PBE+D3(BJ) run on MoTaS2Se2 in P-6m2, As_S center, 1-in-8 replacement finished: electronic density of states near the Fermi level (within about 0.4 eV) = 0.414 states/eV per atom
r2SCAN meta-GGA run on Nb3AlC2 in P63/mmc finished: lattice constant a = 3.116 Å, cell length c = 19.19 Å
DFT (PBE) run on ordered In0.4Al0.6N in R-3m, Ti_In center, 1-in-8 replacement finished: net μ_spin per cell = 1.002 Bohr magnetons, highest spin moment of any atom = 0.823 Bohr magnetons
PBE+D3 run on ordered AlTe0.5Se0.5 in R3m, Al_i[0] center, 28-atom supercell, referenced to the pure elements (remark: doubtful: it includes the strain energy of another functional's geometry) finished: E_f = 2.0 eV
HSE06 hybrid DFT run on WSeTe in Cm, V_Te[0] center (site 2 of 4), 24 atoms per supercell finished: theoretical widest band gap in the vicinity of the Fermi level = 0.664 eV, theoretical energy gap between occupied and unoccupied states = 0.664 eV
DFT (PBE) run on NaLiNb2O6 in R3, V_Na[0] center, 40 atoms per supercell (remark: doubtful: the moment doesn't fit the electron count, so bands are partly filled on this k-mesh) finished: theoretical widest band gap in the vicinity of the Fermi level = 3.079 eV, theoretical energy gap between occupied and unoccupied states = 0.000 eV
DFT (PBE) run on YFe2Si2 in I4/mmm finished: electronic density of states near the Fermi level (within about 0.2 eV) = 0.916 states/eV per atom
DFT (PBE) run on TiTaSi4 in F222 finished: electronic density of states near the Fermi level (within about 0.4 eV) = 0.284 states/eV per atom
SevenNet-0 (machine-learned potential) run on Co2ZrSi2 in I4/mmm, (100) surface, 5.6 Å film finished: surface energy = 2.2 J m-2
DFT (PBEsol) run on ordered W0.5Mo0.5N in P-6m2, (11-20)-oriented surface, slab thickness = 5.7 Å finished: surface energy = 2.2 J m-2
DFT (PBE) run on MgCdSe2O8 in C2/m finished: average distance from Mg to its 6 nearest neighbors = 2.119 Å, average distance from Cd to its 6 nearest neighbors = 2.352 Å
r2SCAN meta-GGA run on HfZrSi2O8 in I-4m2, B substituting for Si (site 2 of 2), 1 in 8 finished: energy of substitution = 4.3 eV
r2SCAN meta-GGA run on GdO in F-43m, (110) surface, 7.6 Å film (remark: not the ground state) finished: highest spin moment of any atom = 6.832 Bohr magnetons
DFT (PBEsol) run on Ga3AlPAs3 in R3m finished: formation enthalpy = -0.4 eV/atom
revPBE run on IrPd2NiGe2 in P4/nmm finished: electronic density of states near the Fermi level (within about 0.4 eV) = 0.423 states/eV per atom
PBEsol+D3(BJ) run on Sr2InPO6 in Fm-3m, (110)-oriented surface, slab thickness = 10.9 Å (remark: doubtful: it includes the strain energy of another functional's geometry) finished: surface energy = 2.1 J m-2
HSE06@PBE run on CdMgSSe in Pmm2 finished: theoretical energy gap = 2.4 eV
PBE+D3(BJ) run on Se in P3121 finished: lattice constant a = 4.064 Å, cell length c = 5.127 Å, density = 5.364 g/cm³, avg. NN distance rNN = 2.441 Å, average distance from Se to its 2 nearest neighbors = 2.441 Å; vs observed: a = 4.364, c = 4.959 Å (trigonal A8, 298 K), density 4.809 g/cm³ (gray, hexagonal)
HSEsol run on scacchite (MnCl2) in R-3m, 2D slab, 3L (remark: not the ground state) finished: net spin moment = 1.7 μB/atom
DFT (PBE) run on monoclinic HfO2, (001)-oriented surface, slab thickness = 7.9 Å finished: surface energy = 1.3 J m-2
r2SCAN+rVV10 run on Mo3S4SeTe in Cm, sheet, 3 layers (remark: doubtful) finished: conduction band minimum below the vacuum level = 3.9 eV
DFT (PBE) run on TiRe in Cmmm, (010) surface, 4.6 Å film finished: surface energy = 2.6 J m-2
DFT (PBE) run on Ge2Si5C in I-4, Mg_Si center (next to 4 Si), 1-in-20 replacement (remark: doubtful: the moment doesn't fit the electron count, so bands are partly filled on this k-mesh) finished: net μ_spin per cell = 0.664 Bohr magnetons, highest spin moment of any atom = 0.030 Bohr magnetons
DFT (PBE) run on 15R-ZnS in R3m, (11-20) surface, 5.8 Å film finished: VBM depth below vacuum = 6.2 eV; vs observed: ZnS (phase not stated): ionisation energy 7.5 eV (photothreshold)
DFT (PBE) run on Y2BiSbO7 in Imma finished: theoretical energy gap = 2.8 eV
r2SCAN meta-GGA run on pyrite-type CuS2, (001)-oriented surface, slab thickness = 5.7 Å finished: electronic density of states near the Fermi level (within about 0.2 eV) = 0.829 states/eV per atom
HSE06 hybrid DFT run on Li2CuAgS2 in P-4m2 (remark: doubtful: it includes the strain energy of another functional's geometry) finished: ΔE_mix vs. P42/mmc LiCuS and P42/mmc LiAgS = 6.343 meV atom⁻¹
DFT (PBEsol) run on Ga2Al3As3Sb2 in P1 finished: lattice constant a = 4.148 Å, length of lattice vector b = 4.148 Å, cell length c = 17.09 Å
rev-vdW-DF2 run on GeSb2Se2Te2 in R3m, Li_i[0] center, 28-atom supercell, referenced to the pure elements finished: E_f = -1.0 eV
DFT (PBEsol) run on filled skutterudite NaFe4Sb12, Mn_Fe center, 1-in-8 replacement finished: lattice constant a = 9.094 Å, doped-site bond distance d_avg, averaged over the 6 nearest neighbours = 2.598 Å, ΔV_atom/V_atom = 0.688 %
MACE-MPA-0 (machine-learned potential) run on ZnSiO3 in C2/m finished: incompressibility = 166 GPa; vs observed: ZnSiO3 (ilmenite): bulk modulus 216 GPa (K' assumed 4, static compression XRD)
DFT-LDA run on Sb2SeTe2 in Cm, sheet, 1 layer finished: theoretical direct gap Eg,dir = 0.922 eV; vs observed: bulk Sb2SeTe2 (alloy, R-3m): band gap 0.42 eV (98 K, FTIR)